[r2SCAN] PbB4O7 (Pmn21): lattice constant a = 10.864 angstrom, lattice parameter b = 4.462 angstrom, c-axis lattice parameter = 4.251 angstrom; vs experiment: a = 10.86, b = 4.463, c = 4.251 Å (293 K, diffraction, on the paper's own axes)
[BEEF-vdW] TbPO4 (I41/amd): aggregate shear modulus = 58.2 GPa, isotropic modulus of elasticity E = 152 GPa, Poisson coefficient ν in the isotropic approximation = 0.305, elastic stiffness coefficient c11 = 239 GPa, elastic stiffness coefficient c12 = 22.4 GPa, elastic stiffness coefficient c13 = 88.4 GPa
[BLYP] iodargyrite (AgI): aggregate shear modulus = 6.17 GPa, isotropic modulus of elasticity E = 16.8 GPa, Poisson coefficient ν in the isotropic approximation = 0.363, elastic stiffness coefficient c11 = 29.1 GPa, elastic stiffness coefficient c12 = 17.5 GPa, elastic stiffness coefficient c13 = 14.5 GPa; vs experiment: shear modulus = 4.4 GPa (β), Young's modulus = 12 GPa (β), Poisson's ratio = 0.413 (wurtzite, 298 K, Hill average of measured single-crystal constants, ultrasonic pulse), C11 = 29.3 GPa (295 K), C12 = 21.3 GPa (wurtzite, 298 K), C13 = 19.6 GPa (wurtzite, 298 K)
[vdW-DF-cx] PbFeO(BO3) (Pnma): atomic volume = 12 Å³/atom; vs experiment: volume = 12.43 Å³/atom (diffraction)
[LDA] Tl4Ta2S11 (P-1): lattice constant a = 7.363 angstrom, lattice parameter b = 8.634 angstrom, c-axis lattice parameter = 13.063 angstrom, interaxial angle alpha = 73.86 deg, unit cell parameter beta = 88.52 deg, γ = 86.67 deg
[PBEsol, harmonic, on the crystal relaxed again in that] ZrSnS3 (Pnma): frequency of the highest optical mode at Γ with LO–TO splitting = 331 cm-1
[MS2] CdI2-type VCl2 (P-3m1) (remark: in its own antiferromagnetic order): net magnetic moment μ = 0.0 μ_B/atom
[vdW-DF3-opt2] hemimorphite (Zn4Si2O7(OH)2·H2O): lattice constant a = 8.447 angstrom, lattice parameter b = 10.773 angstrom, c-axis lattice parameter = 5.103 angstrom; vs experiment: a = 8.367, b = 10.73, c = 5.115 Å (diffraction, on the paper's own axes)
[HSE06] cubic LaH2: heat of formation = -0.7 eV atom⁻¹; vs experiment: formation enthalpy = -208 kJ/mol (roughly)
[revTPSS] TlTaS3 (Pnma): lattice constant a = 9.260 angstrom, lattice parameter b = 3.479 angstrom, c-axis lattice parameter = 14.322 angstrom; vs experiment: a = 9.228, b = 3.503, c = 14.209 Å (diffraction, on the paper's own axes)
[revPBE] rock-salt BaS: heat of formation = -2.1 eV atom⁻¹; vs experiment: formation enthalpy = -110 kcal/mol (298 K)
[PBE+D3] SrBi2Nb2O9 (Cmc21) (remark: the highest of several in any direction): νLO(Γ) = 861 cm-1
[BLYP] CoNb2O6 (Pbcn): heat of formation = -2.4 eV atom⁻¹
[HSE06] Nowotny–Juza LiCdP: lattice constant a = 6.092 angstrom; vs experiment: a = 6.087 Å (experimental value quoted from Pearson's Handbook)
[rev-vdW-DF2] Fe2P (P-62m): bulk modulus B0 = 218 GPa; vs experiment: bulk modulus = 165 GPa (powder)
[HSE06] K3Cr2P3S12 (P21/c), on the r2SCAN+rVV10 structure: calculated band gap = 3.1 eV
[B3LYP] Mn2Mo3O8 (P63mc): calculated direct band gap = 2.93 eV
[revPBE+D3] zircon-type ScPO4 (I41/amd): lattice constant a = 6.592 angstrom, c-axis lattice parameter = 5.824 angstrom; vs experiment: a = 6.574, c = 5.791 Å (diffraction)
[r²SCAN+rVV10] CrB (Cmcm) (remark: in its own antiferromagnetic order): net magnetic moment μ = 0.0 μ_B/atom
[PBE] BaTi4O9 (Pmmn): high-frequency dielectric constant = 5.67
[rev-vdW-DF2] hexagonal MnPtGa (P63/mmc): local spin moment on Mn = 3.52 μ_B
[BLYP] HgCl2 (Pnma) (remark: it relaxed far from the starting structure): calculated band gap = 3.3 eV; vs experiment: optical gap = 4.45 eV (300 K, optical absorption edge)
[r²SCAN0] B2 CsBr: εs = 7; vs experiment: static permittivity = 6.67
[PBEsol] santarosaite (CuB2O4): εs = 8; vs experiment: static permittivity = 5.3 (tetragonal, ceramic, 293 K, terahertz time domain spectroscopy)